DFT results

Within HSE06+D3(BJ), Na2Ga2S3Se [P3m1] (at 3 GPa) is found to have a computed band gap of 0.00 eV.
VWGe4 [C2/m] was studied in PBEsol (remark: without LO-TO splitting), where its highest zone-center phonon frequency equals 273 cm⁻¹.
Within BLYP, AuVO3 [R-3] (remark: doubtful: the cell is unstable against strain in DFT) is found to have an elastic constant C11 of 157.8 GPa, an elastic constant C12 of 96.63 GPa, an elastic constant C13 of 59.96 GPa, an elastic constant C33 of 108.3 GPa and an elastic constant C44 of -11.49 GPa.
Within r2SCAN50, Ag2ZnPbS4 [I-4] (-1.5% biaxial strain in the (001) plane, other dimensions held) is found to have a computed smallest direct gap of 3.093 eV.
Within PET-MAD-S 1.6+D3(BJ) (machine-learned potential), ZrSnSSe3 [P3m1] (remark: without LO-TO splitting) is found to have a highest zone-center phonon frequency of 301 cm⁻¹.
L12-ordered CoPt3 (-1.5% biaxial strain in the (001) plane) was studied in HSE06 (remark: without LO-TO splitting), where its highest zone-center phonon frequency equals 214 cm⁻¹.
Within PBEsol, In2GaAsP2 [Cm] is found to have a volume of 22.2 Å³ per atom.
CsRbCdZn2O4 [Cm] was studied in r2SCAN, where its lowest optical phonon at the zone centre (negative if imaginary) equals 38.77 cm⁻¹, its mean electronic relative permittivity equals 3.826 and its long-wavelength refractive index (mean over directions) equals 1.956.
VPtSi [P63/mmc] was studied in LDA, where its density of states within about 0.2 eV of the Fermi level equals 1.046 states/eV per atom, its spin polarisation near the Fermi level equals 2.62 % and its largest spin moment on one atom equals 0.052 μB.
Within N12-SX, MgHfIrGa [F-43m] is found to have a density of states within about 0.2 eV of the Fermi level of 0.283 states/eV per atom and a mean Fermi velocity of 5.273 10⁵ m/s.
Within HSE06+D3, PtS2Cl2 [C2/m] (+1.6% uniaxial strain along [010]) is found to have a lowest optical phonon at the zone centre (negative if imaginary) of 100.0 cm⁻¹.
Within r2SCAN, Zn4SeTe3 [P-4m2] (remark: without LO-TO splitting) is found to have a highest zone-center phonon frequency of 209 cm⁻¹.
Within rVV10, Sb2S2Se [R-3m] is found to have a computed band gap of 0.29 eV. When Sb2S2Se (alloy, Pnma) is measured, the band gap is 1.42 eV (film, optical transmission).
Li2ZnGeTe4 [I-42m] was studied in HSE06, where its mean electron effective mass equals 0.25 electron masses.
KLiCdS2 [P2/c] was studied in r2SCAN, where its lowest optical phonon at the zone centre (negative if imaginary) equals -136.6 cm⁻¹, its mean electronic relative permittivity equals 3.812 and its long-wavelength refractive index (mean over directions) equals 1.952.
SrMg2InSn [I4mm] was studied in LDA, where its formation energy equals -0.45 eV per atom.
In2Ga2N3As [Pmm2] was studied in r2SCAN-L, where its density of states within about 0.2 eV of the Fermi level equals 0.102 states/eV per atom.
Sr2Cu2ZnO2Se2 [I4/mmm] was studied in LDA, where its formation energy equals -1.61 eV per atom.
Within HSE06, TiRhNiCu [Pmmm] is found to have a bulk modulus of 203 GPa.
Ag2HgGeS2Se2 [Fmm2] was studied in PET-OMat-S (machine-learned potential), where its formation energy equals -0.21 eV per atom.
Within MACE-MPA-0 (machine-learned potential), Ca4Sn2SeO7 [Pm] is found to have a shear modulus (Hill average) of 36.27 GPa, a Young's modulus (Hill average) of 95.81 GPa, a Poisson's ratio (Hill average) of 0.321, a longitudinal speed of sound in a polycrystal of 5.459 km/s, a transverse speed of sound in a polycrystal of 2.804 km/s and an elastic Debye temperature of 378.0 K.
Within r2SCAN, BaMg2Au [Cmcm] is found to have a lowest optical phonon at the zone centre (negative if imaginary) of 49.67 cm⁻¹.
hexagonal PtSn (-0.8% biaxial strain in the (11-20) plane) was studied in PET-OMAD-S (machine-learned potential), where its volume equals 19.9 Å³ per atom. As measured, unstrained PtSn (P63/mmc) has a volume of 19.81 Å³/atom (diffraction).
CuF3 [C2/m] (-1.6% biaxial strain in the (001) plane) was studied in PET-OMat-S+D3(BJ) (machine-learned potential), where its volume equals 12.3 Å³ per atom.